First-principles data

formula, space group, case, method, remark, result, lab value
Ba6PtAg intermetallic, Amm2, -, HSE06 hybrid DFT, -, V/N 49.3 Å3/atom, -
K3VSe4, I-43m, -, HSE06 hybrid DFT, -, calculated minimum direct band gap 2.025 eV, -
ordered TiS0.5Se1.25Te0.25, P3m1, cell parameters taken from Hf4S2Se5Te, rVV10, without LO-TO splitting, highest Γ-point phonon frequency 273 cm^-1, -
Cs2MgI2Cl2, I4/mmm, -, r²SCAN+D3(BJ)-ATM, -, V/N 36.6 Å3/atom, -
POFCl2, P21/c, at a pressure of 8 GPa, r²SCAN+D3(BJ), without LO-TO splitting, highest Γ-point phonon frequency 1341 cm^-1, -
BSiAsN4, R3, -, PET-OMat-S (machine-learned potential), -, min. optical phonon freq. at Γ (imag. as negative) 154.4 cm^-1, -
LaVO4, I41/a, -, PET-OMat-S (machine-learned potential), -, directionally averaged lattice thermal conductivity κL at 300 K 4.670 W/mK; κL perpendicular to c at 300 K 5.370 W/mK; lattice thermal conductivity in the c direction at 300 K 3.269 W/mK; average lattice thermal conductivity of the isotopically pure crystal at 300 K 4.674 W/mK, -
BeCd3S2Se2, R3m, -, HSE06 hybrid DFT, -, calculated band gap Eg 1.84 eV, -
HfRhNiCu intermetallic, Pmmm, -, RPA@r²SCAN, -, E_form -0.56 eV atom⁻¹, -
YAg intermetallic, P63/mmc, -, GGA-PBEsol, -, E_form -0.09 eV atom⁻¹, YAg (Pm-3m): formation enthalpy -53.6 kJ/mol
yttrium scandium indium nitride YScIn2N4, R-3m, at a pressure of 10 GPa, GGA-PBEsol, -, V/N 12.0 Å3/atom, -
Zn2Cd3S3Te2, C2, -, GGA-PBEsol, -, V/N 25.5 Å3/atom, -
rubidium gold carbide RbAuC2, P4/mmm, uniaxially strained by -3% along [001], PET-OMat-S+D3(BJ) (machine-learned potential), -, "elastic strain energy 29.41 meV atom⁻¹; uniaxial stress (+ tensile, − compressive) -12.75 GPa", -
GdCuO2, P63/mmc, -3% biaxial strain in the (0001) plane, rigid-ion Morse (force field), doubtful: it relaxed to a cell whose proportions differ from the given one's by over 8%; without LO-TO splitting, highest Γ-point phonon frequency 790 cm^-1, -
YScInN3, P3m1, -3% biaxial strain in the (0001) plane, r2SCAN meta-GGA, -, perpendicular strain ε⊥ along the (0001) normal 1.593 %, -
TaTi2Mo5 intermetallic, I4/mmm, -, HSE06 hybrid DFT, -, min. optical phonon freq. at Γ (imag. as negative) 121.9 cm^-1, -